According to DFT-r2SCAN, zhangpeishanite (BaClF) has a volume per atom of 23.4 Å³/atom. In the lab, it shows a volume of 23.56 Å³/atom (diffraction).

At the DFT-PBEsol level, CsRbSnCl6 (space group F-43m) shows a volume per atom of 29.8 Å³/atom.

At the DFT-PBEsol level, hexagonal NW (space group P6₃mc, hexagonal) shows a volume per atom of 11.6 Å³/atom. When NW (P-6m2) is measured, the volume is 10.23 Å³/atom (diffraction).

According to rSCAN, rock-salt PbSe (space group Fm3̄m, cubic) has a volume per atom of 29.3 Å³/atom. Experimentally, it has a volume of 28.71 Å³/atom (diffraction).